Mn2B (dimanganese boride) (#140) / DFT-PBEsol / lattice constant a 5.011 Å / lattice constant c 4.063 Å / density 7.858 g/cm³ / mean distance to the nearest neighbour 2.105 Å / mean distance from Mn to its 15 nearest neighbours 2.442 Å [measured: a = 5.149, c = 4.209 Å (tetragonal), density = 7.2 g/cm³ (CuAl2 type, directly measured, not X-ray, direct density measurement)]
IrFeHf2 (#225) / DFT-PBEsol / lattice constant a 6.367 Å / density 15.57 g/cm³ / mean distance to the nearest neighbour 2.757 Å / mean distance from Fe to its 8 nearest neighbours 2.757 Å
PdNiGe (P4/nmm) / DFT-r2SCAN / lattice constant a 3.611 Å / lattice constant c 6.213 Å / density 9.744 g/cm³ / mean distance to the nearest neighbour 2.391 Å / mean distance from Pd to its 13 nearest neighbours 2.841 Å [measured: a = 3.595, c = 6.272 Å (PbFCl type, X-ray diffraction), density = 9.74 g/cm³ (PbFCl type, X-ray density, X-ray diffraction)]
LiNbO2 (lithium niobite) (#194) / DFT-r2SCAN / lattice constant a 2.903 Å / lattice constant c 10.42 Å / density 5.760 g/cm³ / mean distance to the nearest neighbour 2.116 Å / mean distance from Nb to its 6 nearest neighbours 2.136 Å [measured: a = 2.9, c = 10.46 Å (experimental value quoted from earlier work)]
AcHClI (#160) / r2SCAN+D3(BJ) / lattice constant a 4.316 Å / lattice constant c 21.35 Å / density 5.645 g/cm³ / mean distance to the nearest neighbour 2.841 Å / mean distance from Cl to its 6 nearest neighbours 3.035 Å
SnCu2MgTe4 (#111) / DFT-r2SCAN / lattice constant a 6.218 Å / lattice constant c 6.198 Å / density 5.408 g/cm³ / mean distance to the nearest neighbour 2.641 Å / mean distance from Cu to its 4 nearest neighbours 2.587 Å
Cu2Nb (#227) / DFT-PBEsol / lattice constant a 6.842 Å / density 9.126 g/cm³ / mean distance to the nearest neighbour 2.558 Å / mean distance from Cu to its 6 nearest neighbours 2.419 Å
paramontroseite vanadium dioxide (#62) / DFT-r2SCAN / lattice constant a 9.288 Å / lattice constant b 2.835 Å / lattice constant c 4.807 Å / density 4.353 g/cm³ / mean distance to the nearest neighbour 1.845 Å / mean distance from V to its 6 nearest neighbours 1.929 Å [measured: a = 9.446 Å (quoted from Muller and Joubert, on the paper's own axes), density = 4 g/cm³ (paramontroseite, orthorhombic)]
TiTaRe4 (F-43m) / DFT-r2SCAN / lattice constant a 7.295 Å / density 16.66 g/cm³ / mean distance to the nearest neighbour 2.724 Å / mean distance from Re to its 6 nearest neighbours 2.579 Å
Ga2NiCo2CuFe2 (#115) / DFT-PBEsol / lattice constant a 3.677 Å / lattice constant c 6.724 Å / density 8.975 g/cm³ / mean distance to the nearest neighbour 2.482 Å / mean distance from Ga to its 12 nearest neighbours 2.527 Å
AlGaSeS, two-dimensional structure, bilayer, 0° twist, Se atop Se / HSE06+D3 / lattice constant a 3.665 Å / mean distance to the nearest neighbour 2.385 Å / height between the outermost atoms 12.85 Å / spacing of the two layers' centres 8.167 Å
GaZnTi (#194) / DFT-r2SCAN / lattice constant a 4.203 Å / lattice constant c 5.905 Å / density 6.726 g/cm³ / mean distance to the nearest neighbour 2.565 Å / mean distance from Zn to its 3 nearest neighbours 2.427 Å
InAg2 (#63) / DFT-r2SCAN / lattice constant a 9.009 Å / lattice constant b 5.239 Å / lattice constant c 4.811 Å / density 9.669 g/cm³ / mean distance to the nearest neighbour 2.926 Å / mean distance from In to its 12 nearest neighbours 3.008 Å
Rb2Cd2SbBi (P4mm) / DFT-r2SCAN / lattice constant a 4.959 Å / lattice constant c 8.647 Å / density 5.673 g/cm³ / mean distance to the nearest neighbour 3.245 Å / mean distance from Rb to its 9 nearest neighbours 3.801 Å
GaAu3La4 (#25) / DFT-PBEsol / lattice constant a 3.995 Å / lattice constant b 4.669 Å / lattice constant c 11.42 Å / density 9.484 g/cm³ / mean distance to the nearest neighbour 3.060 Å / mean distance from La to its 7 nearest neighbours 3.170 Å
SnZr (#63) / DFT-PBEsol / lattice constant a 3.986 Å / lattice constant b 10.70 Å / lattice constant c 4.201 Å / density 7.784 g/cm³ / mean distance to the nearest neighbour 2.861 Å / mean distance from Sn to its 9 nearest neighbours 2.982 Å
Sr2MgGa7 (P-4m2) / DFT-r2SCAN / lattice constant a 4.398 Å / lattice constant c 11.04 Å / density 5.344 g/cm³ / mean distance to the nearest neighbour 2.742 Å / mean distance from Sr to its 16 nearest neighbours 3.443 Å
AuAgO2 (#10), superlattice with 1/1 periodicity / r2SCAN+D3(BJ) (remark: doubtful: two programs disagree under rev-vdW-DF2) / lattice constant a 6.102 Å / lattice constant c 6.263 Å / β of the conventional cell 101.0 °
HfZrSSe3 (Pm) / r2SCAN+D3(BJ) / lattice constant a 6.125 Å / lattice constant b 3.736 Å / lattice constant c 6.465 Å / density 6.047 g/cm³ / mean distance to the nearest neighbour 2.603 Å / β of the conventional cell 90.23 °
SmNaTe2 (#166) / DFT-PBEsol / lattice constant a 4.495 Å / lattice constant c 21.94 Å / density 5.561 g/cm³ / mean distance to the nearest neighbour 3.149 Å / mean distance from Na to its 6 nearest neighbours 3.229 Å
Ir5Ta (#12) / DFT-r2SCAN / lattice constant a 8.715 Å / lattice constant b 3.887 Å / lattice constant c 5.484 Å / density 21.52 g/cm³ / mean distance to the nearest neighbour 2.729 Å / β of the conventional cell 108.4 °
PdCuTe4 (P2/m) / DFT-r2SCAN / lattice constant a 5.302 Å / lattice constant b 3.999 Å / lattice constant c 7.147 Å / density 7.456 g/cm³ / mean distance to the nearest neighbour 2.667 Å / β of the conventional cell 90.58 °
2H-tungsten telluride / r2SCAN+rVV10 / lattice constant a 3.545 Å / lattice constant c 14.24 Å / density 9.408 g/cm³ / mean distance to the nearest neighbour 2.726 Å / mean distance from W to its 6 nearest neighbours 2.726 Å [measured: WTe2 (Pmn21): density = 9.43 g/cm³]
TlCaSCl, two-dimensional structure / r2SCAN+rVV10 / lattice constant a 4.033 Å / mean distance to the nearest neighbour 2.805 Å / height between the outermost atoms 4.813 Å